DFT results

Formula & Space group & Case & Theory & Atomic volume [Å³ per atom] & experiment \\
\hline
Ca$_2$NI & P6$_3$/mmc & P = 0.5 GPa & rev-vdW-DF2 & 22.6 & - \\
alpha-MoO$_3$ & - & - & r2SCAN & 12.8 & volume = 12.69 Å³/atom (diffraction) \\
Zr$_4$CuPdAs$_6$ & I$\bar{4}$2m & - & BEEF-vdW & 19.1 & - \\
BaPt$_4$Cd & F$\bar{4}$3m & (001) plane strained biaxially by -1% & PBEsol & 18.9 & - \\
Cs$_2$AgF$_5$ & P4/mmm & - & LDA & 19.9 & - \\
CaMg$_2$N$_2$O$_8$ & P$\bar{3}$ & - & MACE-MPA-0 (machine-learned potential) & 12.4 & - \\
Zr2NbVN4 & P3m1 & - & r2SCAN & 10.8 & - \\
CS$_{14}$ & R$\bar{3}$m & P = 1.5 GPa & LDA & 20.9 & CS14 (R-3m) at ambient pressure: volume = 25.30 Å³/atom (diffraction) \\
Ti$_2$CuNi$_3$Al$_2$ & P$\bar{4}$m2 & - & PBEsol & 12.6 & - \\
AuS$_2$Br & C222$_1$ & - & r²SCAN+D3(BJ) & 26.1 & - \\
GaBiTe$_2$ & C2/m & - & MACE-MPA-0 (machine-learned potential) & 32.2 & - \\
TaNb$_3$As$_4$P$_4$ & P1 & - & HSE06 & 16.9 & - \\